{"formula": "Zr6CuGa", "sg": "Pm-3", "xc": "TM", "volume [Å^3/atom]": 20}
{"formula": "B4P3Sb", "sg": "Amm2", "xc": "r²SCAN", "volume [Å^3/atom]": 13}
{"formula": "Bi3InS6", "sg": "R3m", "case": "+4.5% (0001) biaxial strain", "xc": "rVV10", "volume [Å^3/atom]": 27}
{"formula": "LiSbAs2", "sg": "I-42d", "xc": "HISS", "volume [Å^3/atom]": 26}
{"formula": "Pb6S5Te", "sg": "C2/m", "xc": "r²SCAN", "volume [Å^3/atom]": 28}
{"formula": "B3 BeSe", "xc": "AFQMC", "volume [Å^3/atom]": 17}
{"formula": "NbAs", "sg": "I41md", "xc": "PET-OMat-S (machine-learned potential)", "volume [Å^3/atom]": 18, "measured": "volume = 17.39 Å³/atom (diffraction)"}
{"formula": "TiF2", "sg": "R3m", "xc": "rVV10", "volume [Å^3/atom]": 12, "measured": "TiF2 (Fm-3m): volume = 11.42 Å³/atom (diffraction)"}
{"formula": "Ni5AlAs", "sg": "P4/mmm", "xc": "SevenNet-l3i5 (machine-learned potential)", "volume [Å^3/atom]": 12}
{"formula": "C2H2O4", "sg": "P21/c", "case": "at 4 GPa", "xc": "HSE06+D3(BJ)", "volume [Å^3/atom]": 8, "measured": "C2H2O4 (P21/c) at ambient pressure: volume = 9.81 Å³/atom (298 K, diffraction)"}
{"formula": "Au5Ag", "sg": "P2/m", "xc": "PBEsol", "volume [Å^3/atom]": 17}
{"formula": "Sc4N2SbTe", "sg": "P-6m2", "xc": "PBEsol", "volume [Å^3/atom]": 17}
{"formula": "MoSi2-type Au2Al", "case": "+1% (110) biaxial strain", "xc": "LDA", "volume [Å^3/atom]": 16}
{"formula": "GaNbO4", "sg": "C2/m", "case": "-0.75% (001) biaxial strain", "xc": "r²SCAN+D3(BJ)-ATM", "volume [Å^3/atom]": 12, "measured": "unstrained GaNbO4 (C2): volume = 12.59 Å³/atom (diffraction)"}
{"formula": "PbO2", "sg": "I4_1/amd", "case": "-3% (100) biaxial strain", "xc": "r²SCAN", "volume [Å^3/atom]": 15, "measured": "unstrained PbO2 (P42/mnm): volume = 13.88 Å³/atom (diffraction)"}
{"formula": "ordered Mg0.5Hg0.5S", "sg": "P3m1", "xc": "PBEsol", "volume [Å^3/atom]": 24}
{"formula": "BaLaPd2P2", "sg": "P-3m1", "case": "at 1.5 GPa", "xc": "MS0", "volume [Å^3/atom]": 22}
{"formula": "CaCu2GaSi", "sg": "I4mm", "xc": "LAK", "volume [Å^3/atom]": 17}
{"formula": "ordered Cd0.5Hg0.5Se0.25S0.25Te0.5", "sg": "Pm", "xc": "BEEF-vdW", "volume [Å^3/atom]": 33}
{"formula": "HfSn3S5Se3", "sg": "R3m", "xc": "MACE-MPA-0 (machine-learned potential)", "volume [Å^3/atom]": 25}
{"formula": "rhombohedral perovskite PrAlO3", "xc": "r²SCAN", "volume [Å^3/atom]": 11, "measured": "volume = 10.78 Å³/atom (diffraction)"}
{"formula": "A15 Nb3Au", "case": "+1% (110) biaxial strain", "xc": "PET-MAD-S 1.6 (machine-learned potential)", "volume [Å^3/atom]": 18, "measured": "unstrained Nb3Au (Pm-3n): volume = 17.66 Å³/atom (diffraction)"}
{"formula": "SrBrI", "sg": "C2/m", "xc": "vdW-DF", "volume [Å^3/atom]": 42}
{"formula": "K3SeH", "sg": "Pm-3m", "xc": "HSE06", "volume [Å^3/atom]": 28}